the platinum germanide Pt2Ge (space group #194) (under 4.5 GPa) was studied in PBEsol, where its (V − V0)/V0 equals -2.334 %.
Within r2SCAN, MnAuSb (space group F-43m) (remark: not the ground state) is found to have an electronic DOS in a window of about ±0.2 eV centered on the Fermi energy of 0.260 states/eV per atom, a mean carrier speed at the Fermi energy of 5.366 10⁵ m/s, a spin polarization near the Fermi level of -17.64 % and a maximum local spin moment of 4.378 Bohr magnetons. In the lab, it shows an ordered moment of 4.2 μB (for Mn).
Within GFN1-xTB (tight binding), GaAlPAs (space group #160) ((11-20) in-plane biaxial strain of -0.5%) is found to have a ΔE vs. the undeformed cell of 0.448 meV/atom and a mean in-plane stress σ∥ (positive = tensile) of -0.658 GPa.
the scandium indium gallium oxide Sc2InGaO6 (space group #8) was studied in r2SCAN (remark: doubtful: it includes the strain energy of another functional's geometry), where its enthalpy of formation equals -2.85 eV atom⁻¹.
Within PBEsol, the indium aluminum nitride In2AlN3 (space group #164) (under uniaxial strain of -2.4% in the [11-20] direction) is found to have a directionally averaged hole effective mass (harmonic mean) of 0.627 m0, a ΔE vs. the undeformed cell of 6.042 meV/atom and a σ (uniaxial, tension positive) of -7.224 GPa.
Within PBEsol, ordered Ta0.5Nb0.5P (space group #7) ((001) in-plane biaxial strain of +2%) is found to have a lowest q = 0 optical phonon frequency ν_opt (minus sign if imaginary) of 130.5 cm-1.
Within MACE-MPA-0 (machine-learned potential), Ba3Ag2 (space group R-3) (+1% uniaxial strain along [11-20]) is found to have a ΔE vs. the undeformed cell of 0.201 meV/atom and a σ (uniaxial, tension positive) of 0.155 GPa.
Within PBEsol, alpha-aluminum trihydride ((10-10) in-plane biaxial strain of -1.5%) is found to have a calculated electronic band gap of 2.54 eV. Measurements on unstrained AlH3 (R-3c) find an optical gap of 3.72 eV (powder, UV-vis diffuse reflectance absorption edge).
intermetallic CoRhNiAl3 (space group #99) (cell parameters taken from IrRhNiAl3) was studied in PBEsol, where its magnetic moment per atom equals 0.10 Bohr magnetons per atom.
Within PBE, the titanium niobium oxide TiNbO4 (space group #115) is found to have a magnetic moment per atom of 0.14 Bohr magnetons per atom.
Within MACE-MPA-0 (machine-learned potential), Ag2Al2SeS3 (space group #5) ((001) in-plane biaxial strain of +3%) is found to have an atomic volume of 23.2 Å³ per atom.
the strontium hafnium lead oxide Sr2HfPbO6 (space group #38) was studied in PBEsol (remark: doubtful: it includes the strain energy of another functional's geometry), where its enthalpy of formation equals -2.57 eV atom⁻¹.